wolframite-type magnesium wolframate by AFQMC on cohesion (with the RPA's size correction) → AFQMC atomization energy per atom 6.15 eV/atom, correlation share of E$_{coh}$ 44 %
Ca2LaPt2 (R-3) by r2SCAN → V/N 26.4 Å³/atom
rutile titanium(IV) oxide (P4$_{2}$/mnm), spin polarisation off by r2SCAN → V/N 10.4 Å³/atom [measured: TiO2 (P42/mnm): volume 10.41 Å³/atom (diffraction)]
CaMoO3 (Pnma) by HSE06 → magnetization M 0.00 μB/atom